Calculated properties

According to r2SCAN, Hf3YN(221) surface (Pm-3m, no. 221) has a surface energy of 1.46 J m⁻².
According to r²SCAN+rVV10, ordered KMg0.5Zn0.5F3 (P4/mmm, no. 123) has a vertical energy gap from the conduction band edge to the next band up of 3.66 eV, a minimum energy spacing between the highest and second-highest valence bands near the band edge of 0.58 eV, a smallest principal effective mass of holes of 0.84 m₀, a largest principal effective mass of holes of 9.84 m₀, a magnitude of the exchange splitting of the valence band edge of 0.00 eV and a VB1–VB2 splitting at the VBM of 0.92 eV.
At the r2SCAN level, IrHf(110) surface (P2_1/m, no. 11) shows a surface energy of 2.08 J m⁻².
At the r2SCAN level, Sc3MnO6 (R-3, no. 148) shows a heat of formation of -3.40 eV per atom.
According to r2SCAN, C15 Al2La(210) surface has a WF of 3.25 eV.
According to r2SCAN, the (201) surface of SmPdSn (Pnma) has a WF of 3.48 eV.
At the r2SCAN level, CoNi2Se4 (C2/m, no. 12) shows a largest local moment of 1.05 Bohr magnetons, a μ_0M of 0.00 T and an unsigned degree of spin polarisation at E_F of 0.00 %.
At the r²SCAN+U level, Ni(ClO4)2 (R-3) shows a heat of formation of -0.24 eV per atom.
At the r2SCAN level, Cu3RhSm4 (Pmm2, no. 25) shows a shear modulus μ of 19 GPa and an elastic modulus (E) of 51 GPa.
According to r²SCANh, Ga3CuCa4 (Pmm2, no. 25) has a heat of formation of -0.41 eV per atom.
At the r²SCAN+rVV10 level, Ru2SrBa3O9(112) surface (C2/c, no. 15) shows a surface energy of 1.19 J m⁻².
According to HSE06, RuSeS (P2_13, no. 198) has a computed E_gap of 1.44 eV.
According to r²SCAN+U, Ca12Fe8Zr7SnSi4O48 (P-1) has a bulk modulus B of 128 GPa.
According to r2SCAN, Al4MnSc (I4/mmm, no. 139) (remark: the magnetic order is undecided) has a largest local moment of 3.12 Bohr magnetons, a μ_0M of 0.37 T, an unsigned degree of spin polarisation at E_F of 18 % and an energy advantage of parallel spin alignment over the best alternative arrangement of 2 meV per magnetic atom.
According to a Pourbaix diagram (r²SCAN, with tabulated energies of ions and oxides), Ni3N (P6322) (pH: 7) has an energy above the Pourbaix hull at pH = 7 and E = 1.23 V of 2.15 eV per atom, a fraction of non-O, non-H atoms dissolved or released as gas at pH 7 and 1.23 V of 100 % and a Pilling–Bedworth ratio for the O-containing solids formed at pH 7 and 1.23 V of 0.0.
According to the study of doping limits (r²SCAN, against HSE06's band edges), NaCa8SmTi10Si10O50 (P1) has an E_CBM − E_pin for n-type doping of 0.41 eV.